## ordered In₀.₇₅Al₀.₂₅N [Pc], +1% (001) biaxial strain
GFN1-xTB (tight binding) results
cell volume per atom: 16 Å³ per atom

## ordered Mo₀.₅W₀.₅ [P4/mmm]
AM05 results
cell volume per atom: 16 Å³ per atom

## Ti₂Zr₃HfN₆ [Amm2], +1.5% (001) biaxial strain
MACE-MPA-0 (machine-learned potential) results
cell volume per atom: 12 Å³ per atom

## Heusler GaNi₂Ti [Fm-3m]
vdW-DF-C09 results
cell volume per atom: 12 Å³ per atom
measured: volume 12.71 Å³/atom (diffraction)

## γ-Si3N4 [Fd-3m], at 15 GPa
GFN1-xTB (tight binding) results
cell volume per atom: 9 Å³ per atom
measured: Si3N4 (P63/m) at ambient pressure: volume 10.39 Å³/atom (150 K, diffraction)

## ZrWTa₂Si₄ [Pmm2]
r2SCAN meta-GGA results
cell volume per atom: 16 Å³ per atom

## TiSrO₃ [Amm2], at 3 GPa
DFT (PBEsol) results
cell volume per atom: 12 Å³ per atom
measured: TiSrO3 (Pm-3m) at ambient pressure: volume 11.85 Å³/atom (diffraction)

## ordered Cd₀.₅Zn₀.₅O [Cm], ordering with Cm symmetry, 61% of pairs unlike
PET-OMAD-S (machine-learned potential) results
cell volume per atom: 14 Å³ per atom

## Co₂FeMn [P4mm]
DFT (PBEsol) results
remark: doubtful
cell volume per atom: 10 Å³ per atom

## ordered Hf₀.₅Zr₀.₅N [C2/m], ordered, space group C2/m
SevenNet-l3i5 (machine-learned potential) results
cell volume per atom: 12 Å³ per atom

## W₄PI [P4mm]
optB88-vdW results
cell volume per atom: 19 Å³ per atom

## Al₄CuIr [P4/mmm]
DFT (PBE) results
cell volume per atom: 17 Å³ per atom

## SnWTe₄ [P3m1]
rVV10 results
cell volume per atom: 30 Å³ per atom

## ordered Hf₀.₄Ti₀.₆N [R-3m]
DFT (PBEsol) results
cell volume per atom: 10 Å³ per atom

## Ga₃N₂As [I-4m2]
DFT-LDA results
cell volume per atom: 14 Å³ per atom

## Pd₂Rh [C2/m], ε_[100] = -0.75%, uniaxial
DFT (PBE) results
cell volume per atom: 15 Å³ per atom

## RuCo2PdSi8 [R3m]
PET-OMat-S (machine-learned potential) results
cell volume per atom: 14 Å³ per atom

## wurtzite GaN [P6₃mc], -1.5% (11-20) biaxial strain
PET-MAD-S 1.6 (machine-learned potential) results
cell volume per atom: 11 Å³ per atom
measured: unstrained GaN (P63mc): volume 11.52 Å³/atom (diffraction)

## GaInAsSb [Pmm2]
SevenNet-0 (machine-learned potential) results
cell volume per atom: 30 Å³ per atom

## Zn₅Co₈B₄ [Cmmm]
DFT (PBE) results
cell volume per atom: 10 Å³ per atom

## CdP₂ [I4₁22]
PET-OMAD-S (machine-learned potential) results
cell volume per atom: 22 Å³ per atom
measured: CdP2 (Pna21): volume 23.07 Å³/atom (diffraction)

## ordered MgSe₀.₇₅Te₀.₂₅ [P3m1], ε_[1-100] = +0.8%, uniaxial
PET-MAD-S 1.6 (machine-learned potential) results
cell volume per atom: 28 Å³ per atom

## TaTiN₂ [P4/mmm], +3% (001) biaxial strain
DFT (PBEsol) results
cell volume per atom: 10 Å³ per atom

## ordered NiGe₀.₅Si₀.₅ [P2₁/m], +1.2% (001) biaxial strain
DFT (PBEsol) results
cell volume per atom: 13 Å³ per atom